orthorhombic AlO₄P (Cmcm) by NEVPT2 -> energy of Cr³⁺'s ⁴T2 band 1.91 eV, energy of Cr³⁺'s ⁴T1(F) band 3.06 eV
rhombohedral Br₂Cd (R3̄m), Hᵢ by r2SCAN+rVV10, against HSE06's band edges -> defect's deepest level, from the nearer band edge 0.97 eV, interstitial hydrogen's donor level below the conduction-band bottom 0.97 eV, defect's acceptor level, above the valence-band top 3.09 eV
ZnTe containing 10^17.45 As atoms/cm³, grown at 530 °C and anion richness 0.47 (0 = anion-poor, 1 = anion-rich) by VASP (PBEsol with hybrid band edges) -> log10 of the holes per cm³ 17.36, acceptor level 0.0495 eV, log10 of the compensating charge per cm³ 12.91, supersaturation -0.124 eV
Pa2NiGa4Sb2 (I4/mmm) by r²SCAN -> formation energy -0.45 eV per atom
tetragonal Fe₂P₂Sr (I4/mmm) by r²SCAN -> formation energy -0.79 eV per atom
10^20.29 cm⁻³ Ga-doped germanium grown at a temperature of 420 °C by VASP (PBEsol with hybrid band edges) (remark: in holes, at the solubility limit) -> log10 of the doping limit per cm³ 20.15
LiLu2Ru (Fm-3m), (100) surface by r²SCAN -> surface energy 1.13 J/m²
MgS₄Sc₂ thiospinel by r²SCAN -> magnetic moment 0.00 μB per atom
trigonal Ca₂H₂S₃ (P3̄m1), ion: Ca, by: vacancy, directions: 1 by r2SCAN (on a learned potential's structures, which DFT didn't relax again where its forces were small, with any size correction from that potential's own relaxations) -> migration barrier for Ca by vacancies 0.68 eV
cubic BaKPt₄ (F4̄3m) by PBE -> formation energy -0.54 eV per atom
orthorhombic Ag₂La (Imma), (121) surface plane by r2SCAN+rVV10 -> surface energy 1.05 J/m²
low-temperature monoclinic BiO₄P by r²SCAN -> volume 12.4 Å³ per atom; vs experimental value: BiO4P (P21/m): volume = 13.44 Å³/atom (diffraction)
ceria (CeO₂) by r²SCAN -> volume 13.4 Å³ per atom; vs experimental value: volume = 13.20 Å³/atom (diffraction)
B19 PtV, (100) surface plane by r2SCAN+rVV10 -> work function 4.74 eV
monoclinic InK₃La₂O₆ (C2/m) by HSE06 -> theoretical least direct gap 4.41 eV
Ga₂₀In₁₆N₃₆ (30 nm thick) with Li-O defects by VASP (PBE+U) -> barrier to electron capture 0.139 eV, log10 of the SRH lifetime -7.78 s